Simulation summary

compound, symmetry, method, remark, result, experiment
chalcopyrite zinc silicon phosphide, -, PBE0, -, E_f -0.4 eV/atom, formation enthalpy -123.9 kJ/mol
Bi₃O₄Cl, "C2/c, #15", r2SCAN0, -, V/N 19 A^3/atom, "volume 18.66 Å³/atom (293 K, diffraction)"
rock-salt manganese(II) oxide, "Fm-3m, #225", BLYP, in its own antiferromagnetic order, net magnetic moment μ 0.0 μ_B/atom, -
CaCu5-type LaNi5, P6/mmm, optB86b-vdW, -, a-axis length 4.958 angstrom; c lattice constant 3.951 angstrom, "a = 5.012, c = 3.984 Å (CaCu5 type, annealed at 1000 °C for 12 days, X-ray diffraction)"
Cs₂KMnF₆, "Fm-3m, #225", BLYP, -, E_f -2.8 eV/atom, -
BaY₂ZnO₅, "Pnma, #62", r2SCAN, -, E_f -3.2 eV/atom, -
In(OH)₃ (indium hydroxide), "R-3, #148", r2SCAN0, -, calculated minimum direct band gap 6.02 eV, "In(OH)3 (cubic, Im-3): band gap 4.99 eV (powder, UV-vis diffuse reflectance)"
CsDyCdSe₃, "Cmcm, #63", SCAN, -, E_f -1.6 eV/atom, -
Ba₃Ta₂Se₉, "P2₁/c, #14", r2SCANh, -, E_f -1.6 eV/atom, -
CuH (copper hydride), "P6₃mc, #186", vdW-DF2, -, V/N 9 A^3/atom, volume 8.36 Å³/atom (diffraction)
rock-salt strontium selenide, "Fm-3m, #225", r2SCAN+D3, -, optical dielectric constant 4.72, electronic permittivity 4.9 (rock-salt)
melilite-type Ca₂ZnSi₂O₇, -, r2SCANh, -, a-axis length 7.797 angstrom; c lattice constant 4.985 angstrom, "a = 7.828, c = 5.014 Å (diffraction)"
CsGdZnTe₃, "Cmcm, #63", r2SCAN+rVV10, -, E_f -1.3 eV/atom, -
CsGdHgSe₃, "Cmcm, #63", PBE+D3, -, a-axis length 4.261 angstrom; lattice constant b 15.855 angstrom; c lattice constant 11.046 angstrom, "a = 4.238, b = 15.73, c = 11.011 Å (153 K, diffraction, on the paper's own axes)"
AuI (gold(I) iodide), "P4₂/ncm, #138", r2SCAN, -, cohesive energy (Ec) 2.43 eV/atom, "cohesive energy 501 kJ/mol, or 2.6 eV per atom (heats of formation)"
B20 PtAl, -, optB88-vdW, -, V/N 15 A^3/atom, -
Mn₃O₄ (trimanganese tetraoxide), "I4₁/amd, #141", r2SCAN+U, -, Mn spin moment 4.03 μ_B, "ordered moment 3.05 μB (hausmannite, for Mn, 29 K, octahedral B site)"
Sr₂SnSe₅, "P2₁2₁2, #18", "r2SCAN+rVV10, corrected for spin-orbit coupling", -, E_f -1.4 eV/atom, -
perovskite cesium calcium chloride, -, PBE, -, E_f -2.3 eV/atom, -
hcp Mg, P63/mmc, "r2SCAN, Reuss's bound at 300 K", -, bulk modulus 37 GPa, "bulk modulus 35.4 GPa (hcp, polycrystal)"
Nb₂AlC MAX phase, -, r2SCANh, without LO-TO splitting, top zone-centre optical mode 644 cm^-1, -
La₃S₄, "I-43d, #220", RPBE, -, a-axis length 8.832 angstrom, "a = 8.724 Å (single crystal, 300 K)"
LaPd2As2, I4/mmm, r2SCAN+rVV10, -, a-axis length 4.313 angstrom; c lattice constant 10.390 angstrom, -
demicheleite-(I) (bismuth sulfoiodide), -, r2SCANh, -, E_f -0.5 eV/atom, "formation enthalpy -120 kJ/mol (at 298 K, by electromotive force measurements)"